DFT-PBEsol gives alpha-V<sub>2</sub>Mg<sub>2</sub>O<sub>7</sub> a computed E<sub>g</sub> (direct) of 3.202 eV.
Hartree-Fock+SOC predicts that AgAu3Ga4O8 (space group R-3m) has a computed E<sub>g</sub> (direct) of 8.614 eV.
HSEsol predicts that tetragonal Ga<sub>2</sub>AgPSe<sub>2</sub> (space group I-4m2) has a computed E<sub>g</sub> (direct) of 1.183 eV.
DFT-PBEsol gives monoclinic Al<sub>8</sub>C<sub>2</sub>S<sub>7</sub>O (space group Cm) (+1.5% (010) biaxial strain, out-of-plane dimension fixed) a computed E<sub>g</sub> (direct) of 1.944 eV.
DFT-HSE06 gives MgSnSe2 (space group P4/nmm) a computed E<sub>g</sub> (direct) of 0.522 eV and a median ħω of optical transitions of 2.441 eV.
DFT-HSE06 gives Pb3GeTeSSe2 (space group C2/m) a computed E<sub>g</sub> (direct) of 0.812 eV.
DFT (LDA) gives rhombohedral Li<sub>4</sub>BaAs<sub>2</sub> (space group R-3m) (keeping the BaLi<sub>4</sub>Sb<sub>2</sub> lattice) a computed E<sub>g</sub> (direct) of 0.792 eV.
DFT-HSE06 predicts that tetragonal InCd<sub>2</sub>LiSe<sub>4</sub> (space group I-42m) (biaxially strained by +3% in the (001) plane) has a computed E<sub>g</sub> (direct) of 1.971 eV, a directionally averaged hole effective mass (harmonic mean) of 0.419 m₀, an E<sub>strained</sub> − E<sub>unstrained</sub> of 5.763 meV atom⁻¹ and an avg. in-plane stress (+ = tension) of 1.098 GPa.
HSE06@PBE predicts that perovskite ZnKF<sub>3</sub> has a computed E<sub>g</sub> (direct) of 7.830 eV.
LMBJ gives rhombohedral CuCsF<sub>6</sub> (space group R-3) a computed E<sub>g</sub> (direct) of 3.000 eV.
DFT-HSE06 predicts that SrBiO3 (space group P21/c) (-1.5% biaxial strain in the (010) plane) has a computed E<sub>g</sub> (direct) of 2.022 eV and a median ħω of optical transitions of 5.746 eV.
DFT-HSE06 predicts that rhombohedral Be<sub>3</sub>CdSe<sub>2</sub>Te<sub>2</sub> (space group R3m) has a computed E<sub>g</sub> (direct) of 2.724 eV.
MN12-SX gives antifluorite Mg2Ge (space group Fm-3m) (+2% biaxial strain in the (111) plane, other dimensions held) a computed E<sub>g</sub> (direct) of 0.844 eV. In the lab, unstrained Mg2Ge (antifluorite, Fm-3m) shows a smallest direct gap of 1.64 eV (E0 transition at k = 0, tentative assignment, electroreflectance).
DSH predicts that Ba3W2O9 (space group R-3m) has a computed E<sub>g</sub> (direct) of 5.047 eV.
DFT (LDA) predicts that tetragonal Ga<sub>5</sub>AsSb<sub>4</sub> (space group I-4) (remark: doubtful: the gap is so narrow that the bands may be crossed or inverted) has a computed E<sub>g</sub> (direct) of 0.087 eV. Measurements on GaAs0.2Sb0.8 (alloy, F-43m) find a band gap of 0.68 eV (polycrystal, 300 K, optical).
DFT-HSE06 predicts that rhombohedral SnRaH<sub>6</sub> (space group R-3) has a computed E<sub>g</sub> (direct) of 3.432 eV, an arithmetic mean of the Voigt and Reuss shear moduli of 17.49 GPa, an E<sub>VRH</sub> of 42.66 GPa, an elastic stiffness c11 of 51.96 GPa, an elastic stiffness c12 of 7.48 GPa and an elastic stiffness c13 of 3.01 GPa.
B3PW91 predicts that C2H12Al2N2 (space group P21/c) has a computed E<sub>g</sub> (direct) of 6.215 eV.
DFT-HSE06 gives orthorhombic BaCd<sub>3</sub>O<sub>4</sub> (space group Cmmm) (remark: doubtful) a computed E<sub>g</sub> (direct) of 1.266 eV.
CAM-B3LYP gives tetragonal In<sub>3</sub>NaP<sub>2</sub>Te<sub>2</sub> (space group P-4m2) (keeping the AgIn<sub>3</sub>P<sub>2</sub>Te<sub>2</sub> lattice) a computed E<sub>g</sub> (direct) of 4.257 eV.
r2SCAN+SOC predicts that fergusonite LuNbO4 (space group C2/c) (-2% uniaxial strain along [010]) has a computed E<sub>g</sub> (direct) of 4.150 eV.
DFT-r2SCAN predicts that monoclinic Sn<sub>3</sub>Ge<sub>5</sub>Te<sub>8</sub> (space group Cm) (remark: doubtful: the gap is so narrow that the bands may be crossed or inverted) has a computed E<sub>g</sub> (direct) of 0.085 eV.
DFT-HSE06 predicts that tetragonal Nb<sub>2</sub>BaAg<sub>2</sub>O<sub>7</sub> (space group I4/mmm) has a computed E<sub>g</sub> (direct) of 2.993 eV and a directionally averaged hole effective mass (harmonic mean) of 1.536 m₀.
DFT-r2SCAN predicts that monoclinic GaAl<sub>3</sub>Se<sub>6</sub> (space group Cm) (biaxially strained by +3% in the (001) plane) has a computed E<sub>g</sub> (direct) of 2.547 eV.
DFT-HSE06 gives monoclinic Al<sub>10</sub>In<sub>2</sub>AsP<sub>7</sub>Sb<sub>4</sub> (space group Cm) (keeping the Ga<sub>2</sub>Al<sub>10</sub>AsP<sub>7</sub>Sb<sub>4</sub> lattice) a computed E<sub>g</sub> (direct) of 0.759 eV.
evGW0@r2SCAN predicts that HgSb2SeSCl2 (space group Cm) has a computed E<sub>g</sub> (direct) of 2.444 eV.
DFT-HSE06 gives tetragonal Ga<sub>7</sub>N<sub>2</sub>P<sub>5</sub> (space group I-4m2) a computed E<sub>g</sub> (direct) of 1.242 eV.
DFT-HSE06 gives CdZnSSe (space group P63mc) (-2% biaxial strain in the (10-10) plane) a computed E<sub>g</sub> (direct) of 2.269 eV, an E<sub>strained</sub> − E<sub>unstrained</sub> of 6.576 meV atom⁻¹ and an avg. in-plane stress (+ = tension) of -1.985 GPa. Measurements on Cd0.5Zn0.5S0.5Se0.5 (wurtzite, P63mc) find a band gap of 2.45 eV (film, 300 K, optical transmission).
GW (G0W0@PBEsol) predicts that trigonal Sn<sub>2</sub>Al<sub>2</sub>BaO<sub>8</sub> (space group P-3) has a computed E<sub>g</sub> (direct) of 5.107 eV.
DFT-r2SCAN gives hexagonal KRbCs<sub>4</sub>As<sub>2</sub> (space group P-62m) a computed E<sub>g</sub> (direct) of 0.499 eV.
vdW-DF2 gives InAl7As7Bi (space group Cm) a computed E<sub>g</sub> (direct) of 0.839 eV.
B3PW91 predicts that monoclinic C<sub>14</sub>H<sub>10</sub>N<sub>2</sub> (space group P2<sub>1</sub>/c) has a computed E<sub>g</sub> (direct) of 3.824 eV.
DFT-HSE06 predicts that orthorhombic TaLaN<sub>2</sub>O (space group Fmmm) (+1.5% (100) biaxial strain, out-of-plane dimension fixed) has a computed E<sub>g</sub> (direct) of 1.614 eV, an E<sub>strained</sub> − E<sub>unstrained</sub> of 10.19 meV atom⁻¹ and an avg. in-plane stress (+ = tension) of 8.407 GPa. In the lab, unstrained TaLaN2O (alloy, Imma) shows a band gap of 2.0 eV (optical measurement).